Relaxed structures from a DFT study of P on O's site in HfSiO4 (I41/amd)

They can include metastable forms and reference structures, such as a clean host or a free molecule. Learned potentials proposed many of the starting structures, and made any amorphous part.

A periodic cell (Hf16O63PSi16, charge +7), relaxed in r2SCAN with forces of up to 0.27 eV/Å left:
96
Lattice="6.5812 -6.5812 5.9708 6.5812 6.5812 5.9708 -6.5812 -6.5812 5.9708" pbc="T T T"
O 1.198 -1.741 2.689
Hf 3.387 1.381 3.889
O 3.457 -3.029 4.083
O 3.451 -0.599 4.097
Si 0.648 -1.737 4.187
O -0.191 -0.479 4.739
O -0.215 -2.967 4.754
Si 3.326 -1.828 5.144
Hf -0.075 -4.964 5.265
O 2.262 -4.965 5.53
O -4.561 -4.993 5.597
O 1.74 -1.75 5.57
O -2.136 -4.856 5.736
O 2.057 1.465 5.718
O 4.491 1.57 5.687
O 4.86 -4.825 6.446
O 4.302 -1.776 6.41
Hf 6.667 4.834 6.604
Si -3.403 -4.972 6.75
Hf -0.157 -1.715 6.745
Hf 6.498 -1.546 6.657
Si 3.171 -4.94 6.837
Si 3.267 1.565 6.782
O 0.047 -3.755 7.115
O 6.582 0.436 7.121
O -0.032 -6.169 7.154
O 6.629 -6.231 7.189
O 6.477 2.882 7.173
O 6.757 -3.746 7.575
P 5.862 -5.043 7.698
O -3.273 -6.171 7.821
O 3.119 -6.216 7.816
O 3.298 2.812 7.823
O 3.024 -3.716 7.87
O 3.258 0.351 7.851
Hf -3.252 -8.287 8.154
Hf 3.08 -8.298 8.229
Si -0.045 -4.947 8.22
Si 6.511 1.641 8.226
Hf 3.295 -1.665 8.355
O 1.199 -1.639 8.502
O -1.226 -8.317 8.608
O -1.235 -1.774 8.637
O 7.814 -1.759 8.607
O 5.373 -1.529 8.574
O 1.136 -8.303 8.686
Si 7.965 -3.5 8.926
O 5.228 -5.085 9.051
O 1.121 -5.032 9.345
O -1.275 -4.846 9.277
O 5.33 1.525 9.335
O 7.74 1.598 9.287
O 7.929 -5.054 9.413
Hf 9.76 1.587 9.55
Hf 3.139 -4.993 9.718
Si 0.042 -1.703 9.651
Si 6.508 -1.574 9.687
Hf 3.307 1.619 9.701
Si -0.093 -8.306 9.76
O 3.254 -9.473 10.083
O 3.311 -7.079 10.068
O 3.318 -2.886 10.133
O 9.556 -2.938 10.082
O 9.944 -0.492 10.117
O 6.785 -3.097 10.249
O 3.292 -0.452 10.163
O 0.013 -0.487 10.738
O -0.158 -7.055 10.796
O 0.087 -2.889 10.768
Hf 0.118 -11.607 10.938
O -0.095 -9.497 10.888
O 6.575 -0.528 10.864
Si 3.228 -8.267 11.175
Hf 6.59 -5.098 11.18
Hf -0.031 -4.954 11.198
Si 3.322 -1.679 11.217
Si 9.83 -1.704 11.226
O 4.49 -4.97 11.496
O 2.035 -4.978 11.588
O 1.99 -8.201 12.237
O 4.415 -8.314 12.313
O 2.1 -1.665 12.289
O 4.55 -1.718 12.266
O 8.598 -1.712 12.299
O 11.075 -1.712 12.336
Si 3.298 -4.946 12.599
Hf 6.555 -1.63 12.796
O 6.53 -3.757 12.976
O 6.471 -6.217 13.074
O 3.284 -6.166 13.7
O 3.262 -3.763 13.7
O 2.812 -10.285 13.81
Hf 3.374 -8.128 14.143
Si 6.507 -4.95 14.091
O 7.759 -4.932 15.161
O 5.338 -4.983 15.264

A periodic cell (Hf16O63PSi16, charge +6, atomic moments summing to 0.5 μB), relaxed in r2SCAN with forces of up to 0.25 eV/Å left:
96
Lattice="6.5812 -6.5812 5.9708 6.5812 6.5812 5.9708 -6.5812 -6.5812 5.9708" pbc="T T T"
O 1.245 -1.739 2.714
Hf 3.386 1.366 3.884
O 3.468 -3.033 4.091
O 3.462 -0.604 4.103
Si 0.593 -1.737 4.163
O -0.224 -2.977 4.765
O -0.202 -0.471 4.755
Si 3.307 -1.832 5.149
Hf -0.074 -4.969 5.268
O 2.27 -4.958 5.528
O -4.548 -4.989 5.587
O 1.723 -1.753 5.567
O -2.127 -4.863 5.743
O 2.058 1.459 5.714
O 4.49 1.55 5.683
O 4.864 -4.804 6.449
O 4.286 -1.779 6.417
Hf 6.492 -1.558 6.65
Si -3.401 -4.973 6.747
Hf -0.15 -1.713 6.75
Hf 6.574 4.84 6.705
Si 3.176 -4.928 6.837
Si 3.269 1.549 6.78
O 0.048 -3.753 7.121
O 6.581 0.413 7.131
O -0.025 -6.162 7.154
O 6.673 -6.166 7.151
O 6.5 2.84 7.16
O 6.755 -3.714 7.59
P 5.872 -5.019 7.697
O -3.268 -6.165 7.827
O 3.126 -6.207 7.804
O 3.312 2.794 7.814
O 3.02 -3.71 7.875
O 3.247 0.339 7.852
Hf -3.242 -8.286 8.153
Hf 3.233 -8.297 8.177
Si -0.043 -4.945 8.225
Si 6.512 1.622 8.23
Hf 3.278 -1.667 8.378
O 1.179 -1.645 8.527
O -1.2 -8.32 8.619
O -1.251 -1.772 8.638
O 7.803 -1.745 8.604
O 5.357 -1.532 8.584
O 1.187 -8.299 8.686
Si 7.978 -3.486 8.936
O 5.235 -5.079 9.047
O 1.121 -5.023 9.348
O -1.28 -4.851 9.271
O 5.332 1.506 9.34
O 7.742 1.594 9.29
O 7.926 -5.048 9.409
Hf 9.762 1.592 9.541
Hf 3.14 -5.004 9.715
Si 0.013 -1.712 9.681
Si 6.498 -1.572 9.69
Hf 3.307 1.629 9.7
Si -0.039 -8.308 9.754
O 9.511 -2.949 10.048
O 3.271 -9.482 10.087
O 3.31 -7.058 10.081
O 9.899 -0.491 10.076
O 3.298 -2.884 10.151
O 3.279 -0.452 10.177
O 6.784 -3.092 10.252
O -0.021 -0.48 10.743
O -0.141 -7.059 10.799
O 0.041 -2.904 10.778
Hf 0.124 -11.627 10.949
O -0.076 -9.501 10.889
O 6.578 -0.527 10.868
Si 3.231 -8.265 11.155
Hf 6.591 -5.093 11.181
Hf -0.025 -4.943 11.208
Si 3.291 -1.676 11.244
Si 9.787 -1.707 11.176
O 4.498 -4.953 11.494
O 2.04 -4.979 11.587
O 2 -8.201 12.235
O 11.045 -1.741 12.229
O 4.42 -8.31 12.302
O 2.083 -1.659 12.326
O 4.55 -1.715 12.271
O 8.595 -1.714 12.281
Si 3.303 -4.936 12.592
Hf 6.583 -1.631 12.824
O 6.534 -3.763 12.978
O 6.473 -6.216 13.08
O 3.292 -6.158 13.686
O 3.271 -3.763 13.704
O 2.808 -10.283 13.792
Hf 3.361 -8.123 14.109
Si 6.51 -4.951 14.098
O 7.762 -4.941 15.163
O 5.337 -4.984 15.266

A periodic cell (Hf16O63PSi16, charge +1), relaxed in r2SCAN with forces of up to 0.38 eV/Å left:
96
Lattice="6.5812 -6.5812 5.9708 6.5812 6.5812 5.9708 -6.5812 -6.5812 5.9708" pbc="T T T"
P 0.859 0.333 1.26
O -1.169 -1.658 2.603
O 1.283 -1.937 2.72
Si 0.028 -1.675 3.714
Hf 3.29 1.724 3.851
O 3.255 -0.413 4.042
O 3.381 -2.872 4.157
O 0.055 -0.407 4.74
O -0.056 -2.859 4.84
Hf 0.032 -4.929 5.25
Si 3.298 -1.607 5.182
O -4.461 -4.604 5.483
O 2.124 -4.92 5.636
O 4.519 1.631 5.643
O -2.069 -5.022 5.705
O 4.582 -5.006 5.672
O 2.095 1.629 5.699
O 2.079 -1.622 6.262
O 4.503 -1.562 6.274
Si -3.361 -4.83 6.637
Hf 6.538 4.683 6.646
Si 3.34 -4.93 6.719
Hf 0.003 -1.653 6.691
Hf 6.57 -1.632 6.696
Si 3.322 1.64 6.752
O 0.043 -6.152 7.122
O 0.002 -3.725 7.135
O 6.466 -3.627 7.145
O 6.606 0.376 7.147
O 6.577 2.736 7.115
O -3.993 -6.168 7.522
O 3.315 -6.134 7.814
O -3.258 -3.781 7.848
O 3.317 -3.703 7.78
O 3.33 0.433 7.826
O 3.341 2.873 7.798
Hf -3.302 -8.371 8.192
Hf 3.307 -8.206 8.219
Si -0.009 -4.946 8.207
Hf 3.289 -1.641 8.196
Si 6.605 1.568 8.243
Si 6.658 -4.66 8.368
O -1.225 -8.197 8.6
O 1.222 -8.236 8.615
O -1.228 -1.667 8.582
O 1.214 -1.669 8.598
O 7.796 -1.678 8.649
O 5.35 -1.595 8.636
O -1.271 -5.029 9.235
O 1.2 -4.936 9.293
O 5.38 -4.859 9.329
O 5.39 1.624 9.319
O 7.826 1.625 9.303
O 7.836 -4.546 9.479
Si -0.004 -8.225 9.675
Hf 3.295 -4.921 9.697
Si -0.018 -1.672 9.663
Si 6.564 -1.618 9.716
Hf 9.895 1.625 9.717
Hf 3.317 1.667 9.673
O 3.378 -9.406 10.07
O 3.289 -6.991 10.115
O 3.332 -2.854 10.088
O 9.934 -2.835 10.148
O 9.867 -0.424 10.107
O 3.21 -0.406 10.157
O -0.06 -2.936 10.711
O -0.036 -0.471 10.741
O -0.03 -9.43 10.754
O 0.011 -7.015 10.761
O 6.489 -2.804 10.837
O 6.601 -0.399 10.788
Hf 0.049 -11.488 11.103
Si 3.301 -8.218 11.181
Hf 0.023 -4.998 11.176
Hf 6.573 -4.91 11.241
Si 3.272 -1.661 11.186
Si 9.87 -1.611 11.208
O 4.502 -4.955 11.609
O 2.072 -4.944 11.607
O 2.056 -1.876 12.244
O 2.078 -8.264 12.261
O 4.503 -8.223 12.271
O 4.458 -1.567 12.306
O 8.655 -1.638 12.277
O 11.086 -1.614 12.282
Si 3.289 -4.981 12.68
Hf 6.576 -1.629 12.678
O 6.572 -6.162 13.072
O 6.565 -3.718 13.102
O 3.27 -6.188 13.76
O 3.334 -3.782 13.783
Hf 3.289 -8.225 14.174
Si 6.577 -4.954 14.154
O 5.367 -4.969 15.233
O 7.81 -4.95 15.206

A periodic cell (Hf42O167PSi42, charge +7), relaxed in r2SCAN with forces of up to 0.17 eV/Å left:
252
Lattice="-13.1625 0 5.9708 -6.5812 -13.1625 0 3.2906 3.2906 14.927" pbc="T T T"
O -4.526 -8.143 0.309
Si -3.287 -4.839 0.724
O -6.494 -12.775 1.249
O -6.375 -10.297 1.597
P -7.271 -11.586 1.744
O -3.299 -6.071 1.8
O -3.291 -3.658 1.837
O -10.031 -12.722 1.872
Si -6.566 -4.883 2.235
Hf -3.507 -1.634 2.275
O -5.35 -8.303 2.612
O -7.815 -8.089 2.571
O -5.44 -1.629 2.653
Si -5.144 -10.024 2.953
O -7.912 -11.626 3.091
O -7.777 -4.937 3.313
O -5.352 -4.935 3.315
O -12.007 -11.521 3.37
Si -6.681 -8.122 3.681
Hf -9.86 -4.91 3.733
Si -6.66 -1.615 3.743
Hf -10.004 -11.484 3.792
Hf -3.283 -4.911 3.758
O -9.827 -9.423 4.143
O -3.318 -7.06 4.085
O -9.87 -6.994 4.138
O -9.865 -2.833 4.132
O -3.258 -2.83 4.114
O -3.25 -0.436 4.117
O -6.374 -9.64 4.262
O -0.14 -0.412 4.731
O -13.163 -9.437 4.819
O -6.585 -7.068 4.85
O -13.173 -7.019 4.812
O -6.603 -2.845 4.797
O -6.622 -0.403 4.817
Si -9.843 -8.207 5.219
Hf -13.154 -4.977 5.223
Hf -6.586 -4.888 5.223
Si -9.829 -1.611 5.186
Si -3.282 -1.635 5.223
Hf -6.528 -11.629 5.254
Hf -13.197 -11.498 5.267
O -17.705 -11.548 5.604
O -11.077 -11.516 5.646
O -8.629 -11.506 5.564
O -11.095 -4.929 5.642
O -8.649 -4.949 5.618
O -4.511 -4.931 5.62
O -2.095 -4.944 5.621
O -15.28 -11.372 5.717
O -8.594 -8.255 6.259
O -4.583 -8.251 6.279
O -15.25 -8.212 6.285
O -11.056 -8.218 6.301
O -11.045 -1.607 6.288
O -8.633 -1.631 6.286
O -4.511 -1.634 6.277
O -2.105 -1.648 6.343
Hf -13.035 -1.736 6.629
Si -16.53 -11.509 6.733
Si -9.823 -11.517 6.7
Hf -13.112 -8.222 6.686
Si -9.865 -4.959 6.699
Si -3.302 -4.94 6.716
Hf -6.55 -1.623 6.711
Hf -6.596 -8.14 6.828
Hf -0.145 -1.686 6.807
O -6.554 -10.294 7.021
O -13.123 -10.278 7.131
O -13.165 -6.138 7.117
O -6.574 -6.117 7.139
O -6.576 -3.697 7.11
O 0.002 0.428 7.114
O -6.58 0.453 7.129
O -13.204 -3.673 7.188
O -9.832 -10.299 7.772
O -16.901 -10.236 7.803
O -9.852 -6.174 7.781
O -3.306 -6.176 7.768
O -9.87 -3.729 7.753
O -3.297 -3.722 7.795
O -3.24 0.426 7.773
O -9.829 0.462 7.813
Hf -16.328 -8.024 8.092
Hf -9.767 -1.7 8.136
Si -13.118 -11.495 8.208
Si -6.56 -11.48 8.175
Hf -9.889 -8.243 8.207
Hf -3.299 -8.242 8.174
Si -13.171 -4.942 8.222
Si -6.581 -4.891 8.214
Hf -3.311 -1.645 8.233
O -14.392 -8.268 8.618
O -11.957 -8.217 8.599
O -7.807 -8.225 8.618
O -5.381 -8.227 8.623
O -7.751 -1.648 8.577
O -5.347 -1.625 8.63
O -1.196 -1.639 8.646
O -11.934 -1.678 8.674
O -11.916 -11.532 9.293
O -14.361 -11.439 9.264
O -14.403 -4.998 9.275
O -11.949 -4.926 9.284
O -7.796 -4.933 9.287
O -5.37 -4.896 9.294
O -1.187 1.682 9.261
O 1.233 1.675 9.259
O -18.356 -11.582 9.41
Si -13.155 -8.243 9.693
Si -6.598 -8.226 9.696
Hf -9.866 -4.996 9.682
Hf -3.301 -4.926 9.693
Si -6.568 -1.631 9.7
Si 0.065 -1.628 9.691
Hf -3.25 1.642 9.679
Hf -16.284 -11.738 9.842
O -16.808 -9.517 10.036
O -9.725 -2.941 10.031
O -9.894 -9.456 10.1
O -9.898 -7.036 10.105
O -3.348 -7.006 10.085
O -3.289 -2.858 10.12
O -9.677 -0.539 10.06
O -3.267 -0.42 10.105
Si -12.471 -1.695 10.184
O -13.35 -2.915 10.724
O -13.15 -9.459 10.764
O -6.601 -9.438 10.78
O -13.186 -7.03 10.767
O -6.612 -7.008 10.764
O -6.61 -2.836 10.794
O -6.624 -0.419 10.783
O 0.061 -0.409 10.774
Si -16.559 -8.264 11.149
Si -3.363 -8.219 11.137
Si -9.79 -1.765 11.117
Si -9.933 -8.247 11.182
Hf -13.178 -4.968 11.188
Hf -6.59 -4.913 11.183
Si -3.276 -1.633 11.188
Hf 0.033 1.641 11.191
Hf -6.495 1.65 11.212
O -15.199 -11.56 11.641
O -8.653 -4.959 11.627
O -4.521 -4.97 11.612
O -2.086 -4.955 11.619
O -11.094 -4.916 11.587
O -11.38 -1.691 11.558
O 2.09 1.641 11.595
O -4.457 1.652 11.603
O -2.013 1.674 11.617
O -17.622 -11.673 11.673
O -15.303 -8.338 12.173
O -11.127 -8.233 12.278
O -8.712 -8.234 12.267
O -4.526 -8.216 12.32
O -4.501 -1.618 12.265
O -2.06 -1.618 12.269
O -8.808 -1.693 12.365
Hf -6.705 -8.213 12.561
Hf -13.201 -8.237 12.654
Si -3.308 -4.954 12.679
Si -9.888 -4.928 12.686
Hf -6.556 -1.646 12.687
Hf 0.021 -1.608 12.69
Si -9.83 1.583 12.746
Si -3.241 1.678 12.679
O -13.154 -10.307 13.08
O -13.192 -6.161 13.082
O -6.54 -6.194 13.11
O -13.172 -3.724 13.099
O -6.586 -3.728 13.089
O -6.561 0.42 13.098
O -6.425 -10.209 13.195
O 0.094 0.497 13.151
O -3.33 -3.713 13.748
O -16.439 -10.332 13.771
O -9.843 -10.27 13.765
O -3.296 -6.161 13.828
O -9.888 -6.148 13.769
O -9.938 -3.695 13.76
O -9.848 0.365 13.811
O -3.269 0.467 13.764
Hf -3.147 -8.262 13.938
Hf -3.268 -1.577 14.144
Hf -9.928 -8.209 14.182
Si -13.181 -4.953 14.174
Si -6.612 -4.95 14.161
Si -6.582 1.647 14.167
Hf -9.774 -1.671 14.332
Si 0.097 1.708 14.252
O -7.601 -8.187 14.514
O -11.916 -1.632 14.505
O -14.405 -8.224 14.551
O -11.963 -8.217 14.578
O -7.744 -1.642 14.6
O -5.325 -1.643 14.584
O -1.208 -1.585 14.578
O -7.826 -4.915 15.242
O -7.797 1.647 15.248
O -5.364 1.667 15.242
O -11.964 -4.95 15.252
O -5.391 -4.973 15.252
O -14.395 -4.931 15.256
O -1.187 1.678 15.27
O -4.983 -8.089 15.415
O 1.281 1.724 15.453
Si -13.192 -8.213 15.645
Hf -3.353 -4.771 15.573
Hf -3.324 1.673 15.639
Hf -9.907 -4.947 15.669
Si -6.525 -1.621 15.678
Hf -9.864 1.641 15.674
Si -6.683 -8.174 15.805
O -16.51 -9.446 16.067
O -9.853 -9.421 16.077
O -9.85 -7.015 16.08
O -9.853 -2.865 16.119
O -3.243 -2.82 16.074
O -9.846 -0.439 16.131
O -3.281 -0.389 16.078
O -13.182 -9.422 16.733
O -13.184 -7.002 16.735
O -13.104 -2.839 16.736
O -6.77 -6.961 16.838
O -6.567 -2.837 16.75
O -6.551 -0.407 16.751
Hf -13.178 -4.912 17.141
Hf -6.588 1.664 17.137
Si -9.897 -8.219 17.172
Hf -6.659 -4.87 17.167
Si -9.853 -1.653 17.211
O -11.111 -4.957 17.572
O -8.682 -4.917 17.58
O -8.644 1.668 17.576
O -4.544 1.686 17.562
O -15.262 -8.223 18.166
O -11.113 -8.207 18.254
O -8.637 -1.651 18.274
O -11.069 -1.644 18.279
Hf -13.125 -8.19 18.6
Si -9.861 1.631 18.632
Si -9.9 -4.941 18.652
O -13.156 -3.682 19.05
O -13.206 -6.138 19.063
O -6.566 2.918 19.072
O -9.872 2.851 19.734
O -9.838 0.441 19.752
Si -13.185 -4.902 20.112
O -11.93 -1.597 20.573

A periodic cell (Hf42O167PSi42, charge +6, atomic moments summing to 0.5 μB), relaxed in r2SCAN with forces of up to 0.12 eV/Å left:
252
Lattice="-13.1625 0 5.9708 -6.5812 -13.1625 0 3.2906 3.2906 14.927" pbc="T T T"
O -4.53 -8.148 0.32
Si -3.291 -4.848 0.726
O -6.461 -12.713 1.224
O -6.38 -10.262 1.625
P -7.265 -11.56 1.756
O -3.303 -6.078 1.804
O -3.283 -3.672 1.837
O -10.018 -12.715 1.873
Si -6.567 -4.89 2.246
Hf -3.361 -1.632 2.238
O -5.347 -8.291 2.634
O -7.818 -8.086 2.586
O -5.386 -1.626 2.664
Si -5.138 -10.012 2.981
O -7.906 -11.615 3.102
O -7.78 -4.94 3.325
O -5.355 -4.947 3.327
O -12.009 -11.519 3.381
Si -6.682 -8.116 3.694
Hf -9.865 -4.912 3.748
Si -6.606 -1.616 3.743
Hf -10.005 -11.507 3.8
Hf -3.284 -4.896 3.765
O -3.314 -7.062 4.096
O -3.269 -2.845 4.139
O -3.263 -0.422 4.148
O -9.832 -9.43 4.152
O -9.874 -7 4.151
O -9.881 -2.837 4.153
O -6.373 -9.629 4.285
O -13.168 -9.442 4.828
O -13.177 -7.02 4.825
O -6.587 -2.846 4.809
O -6.609 -0.406 4.832
O -0.158 -0.407 4.758
O -6.591 -7.063 4.865
Si -9.847 -8.217 5.229
Hf -13.158 -4.957 5.243
Hf -6.585 -4.883 5.232
Si -9.873 -1.617 5.22
Si -3.293 -1.637 5.225
Hf -6.534 -11.63 5.266
Hf -13.196 -11.506 5.279
O -17.696 -11.538 5.61
O -8.629 -11.499 5.58
O -8.648 -4.952 5.632
O -2.097 -4.955 5.638
O -4.515 -4.943 5.634
O -11.081 -11.515 5.66
O -15.279 -11.375 5.733
O -11.092 -4.945 5.651
O -8.596 -8.263 6.267
O -4.583 -8.25 6.291
O -15.255 -8.219 6.296
O -11.058 -8.227 6.312
O -11.073 -1.608 6.332
O -8.648 -1.636 6.294
O -4.514 -1.636 6.299
O -2.114 -1.654 6.353
Si -16.531 -11.506 6.749
Si -9.826 -11.519 6.711
Hf -13.116 -8.227 6.692
Si -9.866 -4.966 6.711
Si -3.305 -4.949 6.728
Hf -13.133 -1.731 6.746
Hf -6.562 -1.625 6.716
Hf -6.599 -8.141 6.831
Hf -0.151 -1.693 6.803
O -6.553 -10.295 7.034
O -13.125 -10.283 7.145
O -13.173 -6.164 7.137
O -6.58 -3.7 7.123
O -6.588 0.449 7.145
O -0.001 0.424 7.127
O -6.577 -6.121 7.153
O -13.185 -3.72 7.179
O -9.837 -10.303 7.787
O -16.902 -10.231 7.818
O -9.854 -6.182 7.792
O -3.306 -6.184 7.782
O -9.869 -3.742 7.772
O -3.302 -3.731 7.807
O -3.241 0.425 7.784
O -9.827 0.47 7.832
Hf -16.33 -8.023 8.105
Hf -9.784 -1.704 8.142
Si -13.124 -11.5 8.223
Si -6.559 -11.484 8.184
Hf -9.894 -8.247 8.217
Hf -3.302 -8.248 8.191
Si -13.175 -4.961 8.235
Si -6.585 -4.894 8.226
Hf -3.32 -1.65 8.234
O -14.398 -8.282 8.634
O -11.961 -8.227 8.613
O -7.811 -8.224 8.622
O -5.384 -8.224 8.628
O -7.757 -1.651 8.586
O -1.203 -1.651 8.649
O -5.353 -1.626 8.646
O -11.885 -1.677 8.704
O -11.922 -11.54 9.307
O -14.366 -11.439 9.282
O -14.404 -5.013 9.292
O -11.954 -4.941 9.302
O -7.799 -4.938 9.301
O -5.374 -4.9 9.307
O -1.19 1.68 9.266
O 1.234 1.671 9.268
O -18.36 -11.576 9.426
Si -13.16 -8.252 9.706
Si -6.602 -8.223 9.698
Hf -9.871 -4.995 9.694
Hf -3.306 -4.932 9.706
Si -6.579 -1.633 9.709
Si 0.058 -1.641 9.69
Hf -3.256 1.635 9.692
Hf -16.29 -11.751 9.857
O -16.816 -9.519 10.051
O -9.901 -9.46 10.112
O -9.904 -7.04 10.116
O -3.352 -7.013 10.101
O -9.723 -2.95 10.051
O -3.299 -2.866 10.13
O -9.673 -0.543 10.078
O -3.274 -0.427 10.114
Si -12.531 -1.695 10.163
O -13.152 -9.467 10.78
O -6.606 -9.437 10.772
O -13.189 -7.041 10.783
O -6.616 -7.007 10.768
O -13.363 -2.927 10.751
O -6.617 -2.838 10.807
O -6.635 -0.423 10.799
O 0.054 -0.419 10.765
Si -9.819 -1.77 11.128
Si -16.56 -8.262 11.161
Si -9.939 -8.251 11.193
Si -3.367 -8.224 11.157
Hf -13.185 -4.974 11.202
Hf -6.595 -4.914 11.196
Si -3.287 -1.64 11.196
Hf -6.501 1.644 11.23
Hf 0.026 1.635 11.186
O -8.656 -4.966 11.641
O -4.525 -4.977 11.624
O -2.092 -4.964 11.631
O -11.098 -4.926 11.602
O -11.407 -1.692 11.556
O -4.467 1.646 11.62
O 2.084 1.636 11.608
O -2.031 1.668 11.611
O -17.625 -11.675 11.691
O -15.201 -11.562 11.658
O -15.305 -8.346 12.186
O -11.131 -8.239 12.291
O -8.717 -8.233 12.274
O -4.534 -8.22 12.334
O -4.512 -1.622 12.274
O -2.07 -1.632 12.275
O -8.83 -1.697 12.378
Hf -6.709 -8.216 12.557
Hf -13.203 -8.246 12.67
Si -3.313 -4.967 12.695
Si -9.892 -4.936 12.7
Hf -6.567 -1.649 12.699
Hf 0.015 -1.619 12.687
Si -3.246 1.672 12.692
Si -9.832 1.58 12.764
O -13.154 -10.313 13.101
O -6.484 -10.226 13.142
O -13.196 -6.171 13.097
O -6.546 -6.192 13.116
O -13.176 -3.733 13.114
O -6.592 -3.729 13.102
O -6.563 0.416 13.118
O 0.04 0.479 13.111
O -16.438 -10.334 13.788
O -9.84 -10.273 13.773
O -9.89 -6.156 13.782
O -3.299 -6.171 13.843
O -9.941 -3.703 13.774
O -3.336 -3.721 13.759
O -9.848 0.363 13.83
O -3.268 0.458 13.773
Hf -3.148 -8.296 13.963
Hf -9.927 -8.219 14.195
Si -13.185 -4.961 14.187
Si -6.614 -4.953 14.172
Hf -3.274 -1.582 14.155
Si -6.573 1.641 14.194
Si 0.044 1.695 14.201
Hf -9.781 -1.674 14.343
O -7.591 -8.193 14.516
O -11.919 -1.643 14.507
O -14.406 -8.233 14.568
O -11.964 -8.225 14.593
O -7.749 -1.643 14.612
O -5.332 -1.649 14.595
O -1.215 -1.594 14.583
O -11.967 -4.96 15.265
O -5.394 -4.976 15.263
O -14.399 -4.941 15.269
O -7.83 -4.92 15.252
O -7.793 1.642 15.273
O -5.354 1.663 15.266
O -1.197 1.672 15.26
O 1.239 1.714 15.343
O -4.981 -8.065 15.427
Hf -3.355 -4.782 15.584
Si -13.193 -8.223 15.661
Hf -9.909 -4.951 15.681
Si -6.53 -1.623 15.692
Hf -9.86 1.635 15.703
Hf -3.292 1.667 15.676
Si -6.677 -8.168 15.811
O -16.516 -9.449 16.081
O -9.852 -9.419 16.086
O -9.853 -7.017 16.093
O -9.855 -2.87 16.13
O -3.248 -2.827 16.085
O -9.851 -0.447 16.142
O -3.283 -0.4 16.087
O -13.187 -7.01 16.749
O -13.113 -2.851 16.738
O -13.18 -9.43 16.751
O -6.778 -6.958 16.845
O -6.576 -2.841 16.762
O -6.55 -0.411 16.767
Si -9.897 -8.222 17.186
Hf -13.183 -4.922 17.155
Hf -6.663 -4.875 17.183
Si -9.857 -1.659 17.224
Hf -6.578 1.658 17.169
O -11.114 -4.96 17.584
O -8.688 -4.918 17.591
O -8.653 1.655 17.601
O -4.519 1.681 17.584
O -15.264 -8.232 18.18
O -11.116 -8.214 18.266
O -11.079 -1.656 18.28
O -8.641 -1.653 18.286
Hf -13.13 -8.201 18.619
Si -9.904 -4.94 18.666
Si -9.874 1.614 18.667
O -13.207 -6.145 19.074
O -13.165 -3.694 19.056
O -6.582 2.908 19.092
O -9.892 2.853 19.744
O -9.882 0.423 19.771
Si -13.19 -4.909 20.124
O -11.942 -1.609 20.569

A periodic cell (Hf16O63PSi16, charge +7), relaxed in HSE06 with forces of up to 0.14 eV/Å left:
96
Lattice="6.5812 -6.5812 5.9708 6.5812 6.5812 5.9708 -6.5812 -6.5812 5.9708" pbc="T T T"
O 1.187 -1.737 2.69
Hf 3.389 1.388 3.891
O 3.459 -3.024 4.079
O 3.45 -0.6 4.098
Si 0.656 -1.738 4.189
O -0.187 -0.486 4.737
O -0.209 -2.962 4.753
Si 3.326 -1.828 5.139
Hf -0.07 -4.967 5.265
O 2.272 -4.963 5.534
O -4.558 -4.992 5.601
O 1.745 -1.756 5.563
O -2.138 -4.852 5.743
O 2.064 1.463 5.723
O 4.492 1.575 5.695
O 4.297 -1.78 6.405
O 4.858 -4.818 6.46
Hf 6.661 4.835 6.602
Hf -0.157 -1.716 6.738
Hf 6.495 -1.547 6.655
Si -3.405 -4.97 6.752
Si 3.172 -4.938 6.843
Si 3.27 1.566 6.786
O 0.053 -3.759 7.118
O 6.584 0.439 7.126
O -0.027 -6.165 7.155
O 6.626 -6.228 7.186
O 6.473 2.88 7.178
O 6.754 -3.746 7.577
P 5.86 -5.04 7.704
O -3.275 -6.163 7.821
O 3.122 -6.213 7.815
O 3.305 2.811 7.823
O 3.024 -3.719 7.873
O 3.262 0.357 7.853
Hf -3.259 -8.285 8.153
Hf 3.087 -8.298 8.23
Si -0.043 -4.947 8.222
Si 6.512 1.641 8.227
Hf 3.291 -1.664 8.358
O 1.194 -1.64 8.502
O -1.226 -8.316 8.612
O -1.232 -1.779 8.64
O 7.811 -1.766 8.604
O 5.375 -1.527 8.572
O 1.137 -8.305 8.691
Si 7.957 -3.499 8.923
O 5.228 -5.092 9.056
O 1.12 -5.034 9.342
O -1.27 -4.839 9.275
O 5.337 1.527 9.337
O 7.737 1.596 9.288
O 7.922 -5.047 9.41
Hf 9.762 1.584 9.544
Si 0.041 -1.703 9.649
Hf 3.142 -4.994 9.722
Si 6.508 -1.578 9.682
Hf 3.308 1.62 9.706
Si -0.093 -8.306 9.758
O 3.256 -9.47 10.088
O 3.317 -7.083 10.069
O 3.324 -2.884 10.139
O 9.549 -2.935 10.08
O 9.944 -0.498 10.117
O 6.783 -3.096 10.241
O 3.295 -0.455 10.17
O 0.008 -0.49 10.732
O -0.163 -7.057 10.79
O 0.086 -2.886 10.763
Hf 0.117 -11.605 10.94
O -0.1 -9.493 10.884
O 6.575 -0.537 10.859
Si 3.227 -8.267 11.175
Hf 6.591 -5.097 11.185
Hf -0.028 -4.955 11.199
Si 3.322 -1.68 11.218
Si 9.828 -1.708 11.221
O 4.489 -4.97 11.502
O 2.037 -4.978 11.592
O 1.993 -8.201 12.235
O 4.414 -8.32 12.307
O 2.1 -1.662 12.284
O 4.547 -1.719 12.265
O 8.6 -1.715 12.292
O 11.067 -1.711 12.33
Si 3.297 -4.948 12.599
Hf 6.557 -1.631 12.799
O 6.529 -3.762 12.978
O 6.473 -6.213 13.079
O 3.282 -6.167 13.694
O 3.258 -3.766 13.696
O 2.797 -10.287 13.81
Hf 3.372 -8.134 14.139
Si 6.507 -4.95 14.091
O 7.76 -4.93 15.154
O 5.34 -4.983 15.259
